Ba-substituted perovskite SrTiO3 (3 Ba on Sr sites per 4 formula units) (lowest arrangement found, (001) film clamped to the lattice of LaNiO3, space group P4mm, pseudocubic axes a ≤ b) was studied in LDA (remark: not checked against measurements; for one orientation of the dopants), where its lattice parameter a equals 3.759 Å, its b equals 3.759 Å, its lattice parameter c equals 4.228 Å, its formula-unit volume equals 59.73 Å³ and its average cation–anion–cation bond angle between linked octahedra equals 169.3 deg.
Within PBEsol, zinc blende GaN with Mg on 8.33% of the cation sites and Si on 8.33% of the cation sites (stress-free, one quasi-random Ga40Mg4Si4N48 cell) (remark: not checked against measurements) is found to have a lattice parameter a of 4.485 Å.
Mg and Zr co-doped wurtzite GaN (8.33% and 8.33% of cation sites, respectively) (stress-free, one quasi-random Ga40Mg4Zr4N48 cell) was studied in HSE06 (remark: not checked against measurements), where its lattice parameter a equals 3.239 Å and its lattice constant c equals 5.195 Å.
Within r2SCAN+rVV10, Zn and Hf co-doped wurtzite AlN (8.33% and 8.33% of cation sites, respectively) ((0001) film at +3% biaxial strain, one quasi-random Al40Zn4Hf4N48 cell) (remark: not checked against measurements) is found to have a lattice parameter a of 3.256 Å and a lattice constant c of 4.888 Å.
rock salt-type AlN:Ca,Zr (12.5% Ca, 12.5% Zr, relative to all cations) (stress-free, one quasi-random Al36Ca6Zr6N48 cell) was studied in PBEsol (remark: not checked against measurements), where its lattice parameter a equals 4.248 Å.
Within r²SCAN, layered hexagonal AlN alloyed with Be and Hf (16.7% and 16.7% of the cation sublattice, respectively), flat layers imposed (stress-free, one quasi-random Al32Be8Hf8N48 cell) (remark: not checked against measurements) is found to have a lattice parameter a of 3.310 Å and a lattice constant c of 4.329 Å.
rock salt GaN with Er on 4.17% of the cation sites (stress-free, one quasi-random Ga46Er2N48 cell) was studied in r²SCAN (remark: not checked against measurements), where its lattice parameter a equals 4.253 Å.
polar orthorhombic (Pca21) ZrO2 with Be on 9.38% of the cation sites and compensating vacancies on 4.69% of the O sites (stress-free, one quasi-random Zr29Be3O61 cell) was studied in LDA (remark: not checked against measurements; a more distorted form of the stress-free polar phase is lower), where its lattice parameter a equals 5.191 Å, its lattice parameter b equals 5.022 Å and its lattice constant c equals 5.033 Å.
layered hexagonal (held flat) AlN (clamped to the wurtzite phase's (0001) plane at +1% biaxial strain) was studied in PBEsol (remark: not checked against measurements), where its lattice parameter a equals 3.144 Å and its lattice constant c equals 4.347 Å.
Within PBEsol, anatase TiO2 with 4 In for Ti and 2 O vacancies in 8 formula units (lowest arrangement found, stress-free, space group C2/m, the ideal anatase cell's axes a ≤ b) (remark: not checked against measurements; the anatase cell is partly reconstructed) is found to have a lattice parameter a of 3.603 Å, a b of 4.011 Å, a lattice parameter c of 10.715 Å, a formula-unit volume of 37.54 Å³ and a max(abs(α − 90°), abs(β − 90°), abs(γ − 90°)) of 13.6 deg.
Within LDA, Gd/Ta co-substituted Pca2₁ HfO2 (Gd on 3.12% of cation sites, Ta on 3.12% of cation sites) (stress-free, one quasi-random Hf30GdTaO64 cell) (remark: not checked against measurements) is found to have a lattice parameter a of 5.189 Å, a lattice parameter b of 4.986 Å and a lattice constant c of 5.006 Å.
Within r²SCAN, Al3Ru2 in I4/mmm, tetragonal (Os2Al3-type structure) is found to have a lattice parameter a of 3.076 Å and a lattice parameter c of 14.265 Å.
Experimentally, ZrB2 (P6/mmm) has a = 3.169, c = 3.53 Å (hexagonal). Within r²SCAN, AlB2-type ZrB2 in P6/mmm is found to have a lattice parameter a of 3.167 Å and a lattice parameter c of 3.551 Å.
Within r²SCAN, CuNb4Si in P4/mcc, tetragonal is found to have a lattice parameter a of 6.210 Å and a lattice parameter c of 5.028 Å.
Within r²SCAN, Mg and Mo co-doped wurtzite AlN (25% and 8.33% of cation sites, respectively) (stress-free, one quasi-random Al32Mg12Mo4N48 cell) (remark: not checked against measurements) is found to have a lattice parameter a of 3.208 Å and a lattice constant c of 5.048 Å.
In experiments on BaIrP (P213), a = 6.531 Å. Within r²SCAN, BaIrP in P2_13, cubic is found to have a lattice parameter a of 6.501 Å.
Experiment gives PbS6Ta3 (P63/mcm) c = 14.84 Å (single crystal, single-crystal XRD of). PbS6Ta3 in P6_3/mcm, hexagonal was studied in r²SCAN, where its lattice parameter a equals 5.804 Å and its lattice parameter c equals 14.953 Å.
ZB Al0.67Sc0.33N containing 2.08% lanthanum (cation basis) (stress-free, one quasi-random Al31Sc16LaN48 cell) was studied in LDA (remark: not checked against measurements), where its lattice parameter a equals 4.519 Å.
Within r2SCAN+rVV10, anatase-type TiO2 containing 1 oxygen vacancy and 2 Ti-site Al for every 12 formula units (lowest arrangement found, stress-free, space group C2/m, the ideal anatase cell's axes a ≤ b) (remark: not checked against measurements) is found to have a lattice parameter a of 3.659 Å, a b of 3.804 Å, a lattice parameter c of 9.689 Å, a formula-unit volume of 33.69 Å³ and a max(abs(α − 90°), abs(β − 90°), abs(γ − 90°)) of 2.2 deg.
In the lab, Ge3LaTi (P63/mmc) shows a = 6.3, c = 5.915 Å (powder X-ray diffraction). Within r²SCAN, Ge3LaTi in P6_3/mmc, hexagonal is found to have a lattice parameter a of 6.298 Å and a lattice parameter c of 5.948 Å.
Within LDA, wurtzite AlN with Ca on 8.33% of the cation sites and Si on 8.33% of the cation sites ((0001) film at 0% biaxial strain, one quasi-random Al40Ca4Si4N48 cell) (remark: not checked against measurements) is found to have a lattice parameter a of 3.124 Å and a lattice constant c of 4.999 Å.
Pca21-phase HfO2 doped with 3.12% Y and 3.12% Sc (cation-site basis) and containing 1.56% compensating O vacancies (O-site basis) (stress-free, one quasi-random Hf30YScO63 cell) was studied in HSE06 (remark: not checked against measurements), where its lattice parameter a equals 5.247 Å, its lattice parameter b equals 5.044 Å and its lattice constant c equals 5.082 Å.
Within r²SCAN, polar orthorhombic (Pca21) ZrO2 ((101) film at -1% biaxial strain) (remark: not checked against measurements) is found to have a lattice parameter a of 5.284 Å, a lattice parameter b of 5.021 Å and a lattice constant c of 5.094 Å.
Within PBEsol, rock salt Ga0.75Sc0.25N with Lu on 16.7% of the cation sites (stress-free, one quasi-random Ga28Sc12Lu8N48 cell) (remark: not checked against measurements) is found to have a lattice parameter a of 4.391 Å.